Cd3Cr [#221] by DFT (LDA) (remark: not the ground state) → electronic DOS in a window of about ±0.2 eV centered on the Fermi energy 0.604 states/eV per atom, mean magnitude of the group velocity on the Fermi surface 6.632 10⁵ m/s, near-E_F spin polarization -7.00 %, largest local magnetic moment (spin contribution) 3.626 μ_B
Pb4Au4Sr3Ba [#12], with the lattice vectors of BaSr3Au4Sn4 by DFT (LDA) (remark: doubtful: it relaxed to a cell whose proportions differ from the given one's by over 8%) → electronic DOS in a window of about ±0.4 eV centered on the Fermi energy 0.484 states/eV per atom
In4HgSb4S [#160] by DFT-PBEsol → formation enthalpy -0.1 eV/atom
Zn3Hg2SSe4 [#160] by hybrid DFT (HSE06) → volume 25 Å^3/atom
Cu7Ni5 [#156] by EAM (force field) → elastic stiffness constant C44 46.10 GPa, polycrystalline Poisson's ratio ν (Hill average) 0.329, speed of sound (longitudinal, polycrystalline) 5.135 km s⁻¹, isotropic aggregate V_S 2.595 km s⁻¹, θ_D from elastic constants 383.2 K
CuMn7O8 [#123], with the lattice vectors of Mg7CuO8 by MACE-MPA-0 (machine-learned potential) → elastic stiffness constant C44 61.83 GPa, polycrystalline Poisson's ratio ν (Hill average) 0.381, speed of sound (longitudinal, polycrystalline) 7.627 km s⁻¹, isotropic aggregate V_S 3.346 km s⁻¹, θ_D from elastic constants 528.1 K
ZnV2O6 [C2] by SOGGA → calculated energy gap 2.5 eV; vs experiment: optical gap 2.09 eV (from a Tauc plot for an indirect gap, at an unstated temperature, by diffuse reflectance, on a powder)
MnCo5Zn6 [Cmmm] by PET-OMat-S (machine-learned potential) → Hill shear modulus 52.94 GPa, aggregate Young's modulus Y (VRH) 141.7 GPa, polycrystalline Poisson's ratio ν (Hill average) 0.339, speed of sound (longitudinal, polycrystalline) 5.068 km s⁻¹, isotropic aggregate V_S 2.504 km s⁻¹, θ_D from elastic constants 363.9 K